Calculated properties

With PET-OMat-S (machine-learned potential), we obtain for NbSiC2 [P-4m2] an incompressibility of 184 GPa.

Calculations on ordered Ga0.75Al0.25As [Pm] (ε_biax = +2% in the (001) plane, all other strains zero) with PBEsol yield a calculated lowest direct band-gap energy E_dir of 0.448 eV. In the lab, Ga0.75Al0.25As (alloy, F-43m) shows a band gap of 1.81 eV (film, 300 K, direct, reflectivity).

Calculations on alpha-alane (AlH3) with GW (G0W0@PBE) yield a calculated electronic band gap of 4.26 eV. In experiments on it, the optical gap is 3.72 eV (powder, UV-vis diffuse reflectance absorption edge).

Calculations on MnFeCo [I4mm] (+2.25% shear strain between [100] and [001]) with PBEsol (remark: doubtful) yield an electronic density of states near the Fermi level (within about 0.2 eV) of 1.488 states/eV per atom, a Fermi-surface average of vF of 2.548 10⁵ m/s, a spin polarisation in the vicinity of the Fermi level of -26.37 % and a maximum local spin moment of 1.770 Bohr magnetons.

With LDA (VWN), we obtain for zinc-blende Si0.5Ge0.5 (remark: doubtful: it includes the strain energy of another functional's geometry) a relative energy vs. the I-4m2 polymorph of -228.4 meV per atom.

Calculations on PbSiGe2 [P3m1] with PET-OMAD-S (machine-learned potential) yield a formation energy per atom of 0.23 eV/atom.

Calculations on ordered ZnSn0.5Si0.5O3 [R3] (+1.6% (0001) biaxial strain) with PBEsol yield an electron effective mass of 0.24 mₑ.

Calculations on MgFeO2 [P4/mmm] with PBEsol yield an electronic density of states near the Fermi level (within about 0.2 eV) of 0.441 states/eV per atom, a Fermi-surface average of vF of 3.946 10⁵ m/s, a spin polarisation in the vicinity of the Fermi level of -58.76 % and a maximum local spin moment of 2.527 Bohr magnetons.

Calculations on trigonal Ge2Bi2Te5 (-1% (0001) biaxial strain) with r2SCAN+rVV10 yield an a-axis length of 4.261 Å, a c-axis lattice parameter of 17.66 Å, a ρ of 7.184 g/cc, an average distance from each atom to its closest neighbor of 3.001 Å, a shortest Ge–neighbor distance in the first coordination shell of 2.969 Å and a first-shell Ge bond distance (max.) of 2.990 Å. Experimentally, unstrained Ge2Bi2Te5 (trigonal, P-3m1) has a = 4.281, c = 17.265 Å (87 K) and a density of 7.28 g/cm³ (87 K, from X-ray cell).

Calculations on CrNbS2O10 [P4] (+3% axial strain in the [100] direction) with r2SCAN (remark: doubtful: the cells may be in different spin or electronic states, so their differences needn't come from the stated change) yield an electronic density of states near the Fermi level (within about 0.4 eV) of 0.216 states/eV per atom, a spin polarisation in the vicinity of the Fermi level of 92.26 % and a maximum local spin moment of 2.536 Bohr magnetons.

Calculations on HgMnSSe [R3m] with PBEsol yield a V/N of 20.2 Å3/atom.

With r2SCAN, we obtain for ordered Ge0.25Si0.75O2 [C2] (-1.6% axial strain in the [010] direction) a directionally averaged hole effective mass (harmonic mean) of 2.417 mₑ, an energy difference ΔE with respect to the unstrained lattice of 0.839 meV per atom and a uniaxial normal stress (compression negative) of -0.802 GPa.

With optB88-vdW, we obtain for Mg2HgZnS4 [P4mm] (remark: doubtful: it includes the strain energy of another functional's geometry) a formation energy per atom of -0.98 eV/atom.

Calculations on SnPtS4 [P3m1] (-2.4% axial strain in the [11-20] direction) with PBE+D3(BJ) yield an energy difference ΔE with respect to the unstrained lattice of 5.341 meV per atom and a uniaxial normal stress (compression negative) of -3.453 GPa.

With PBEsol, we obtain for LiNbO3-type lithium tantalate (+1.5% axial strain in the [11-20] direction) a V/N of 10.6 Å3/atom. Experimentally, unstrained LiTaO3 (R3c) has a volume of 10.57 Å³/atom (293 K, diffraction).

With LAK, we obtain for Pb4Sb2O [I4/mmm] (on the lattice of Ca4Sb2O) a calculated electronic band gap of 0.00 eV.

Calculations on a nanosheet of SnBiSbTe4 with LDA yield an electron effective mass of 0.10 mₑ.

With optB88-vdW, we obtain for titanium diselenide [P-3m1] (keeping the SnSe2 lattice) (remark: doubtful) an electronic density of states near the Fermi level (within about 0.2 eV) of 0.304 states/eV per atom.

Calculations on lonsdaleite (carbon) (-2% (0001) biaxial strain) with PBEsol (remark: doubtful) yield a softest optical mode frequency at q = 0 (negative if unstable) of 537.3 1/cm.

With r2SCAN, we obtain for PtNi3Si4 [Pm] (-3% axial strain in the [010] direction) an electronic density of states near the Fermi level (within about 0.2 eV) of 0.306 states/eV per atom.

With PBEsol, we obtain for Ge3Si3N8 [Pm] a calculated lowest direct band-gap energy E_dir of 3.345 eV.

With LDA, we obtain for sodium ferrite [R-3m] (alternating spin-up and spin-down (11-20) planes) a magnetization M of 0.00 μB per atom.

Calculations on NaNiSe2 [C2/c] with PBEsol yield a calculated electronic band gap of 0.00 eV.

Calculations on Ca3La3Sn2 [Pmmm] (-3% (001) biaxial strain) with PBEsol yield a V/N of 29.4 Å3/atom.

Calculations on a nanosheet of antimony(III) telluride with HSE06@PBE yield an ionization potential of 5.16 eV.

Calculations on LaScBr4Cl2 [Pm] (under uniaxial strain of +1.5% in the [001] direction, other dimensions fixed) with HSEsol yield a calculated electronic band gap of 3.58 eV.

With LDA, we obtain for ordered Sn0.75Ge0.25S2 [P2/m] a calculated electronic band gap of 0.59 eV.

Calculations on NaMg14Ta [P-6m2] with LDA (VWN) yield an electronic density of states near the Fermi level (within about 0.4 eV) of 0.530 states/eV per atom.

With PBEsol+U, we obtain for cubic perovskite lead hafnate a Hill-averaged Poisson ratio of 0.282, a longitudinal sound velocity vl (polycrystalline) of 5.418 km/s, a transverse elastic wave velocity in the polycrystal of 2.986 km/s and a Debye temperature ΘD from the average sound velocity of 413.2 K.

Calculations on YInN2 [R-3m] with PBE yield a formation energy per atom of -0.91 eV/atom.

With PBEsol, we obtain for GaSb [R-3m] an electronic density of states near the Fermi level (within about 0.2 eV) of 0.047 states/eV per atom.

Calculations on PbSi3C2Ge2 [P3m1] with PET-OMat-S (machine-learned potential) (remark: doubtful: it includes the strain energy of another functional's geometry) yield a formation energy per atom of 0.23 eV/atom.